First-principles data

rev-vdW-DF2 run on LaSbTe (No. 62) finished: E_form = -1.31 eV per atom
r2SCANh run on Ba3SnTeS7 (No. 173) finished: E_form = -1.46 eV per atom
r2SCAN+U run on TiVF6 (No. 146) finished: E_form = -3.33 eV per atom
r2SCAN+rVV10 run on K2S3O10 (No. 5) finished: E_form = -1.64 eV per atom
r2SCAN meta-GGA run on BaAlH3 (Cmcm) finished: E_form = -0.42 eV per atom
r2SCAN+rVV10 run on MoOF3 (P42/mnm) finished: E_form = -2.51 eV per atom
r2SCAN meta-GGA run on LiZnN (I-4) finished: E_form = -0.34 eV per atom; vs lab value: LiZnN (F-43m): formation enthalpy -137 kJ/mol (powder, high-temperature oxide melt drop solution calorimetry)
DFT (PBE) run on NaEuAsS4 (Ama2) finished: E_form = -0.96 eV per atom
r2SCANh run on LaCoO2 (R-3m) finished: E_form = -2.56 eV per atom
HSE06+D3 run on CoO(OH) (Cmc21) finished: E_form = -1.23 eV per atom
r2SCAN+rVV10 run on VCl2F2 (No. 13) finished: E_form = -2.27 eV per atom
r2SCAN meta-GGA run on Th6Ni5Bi5Sb3 (No. 1) finished: E_form = -0.83 eV per atom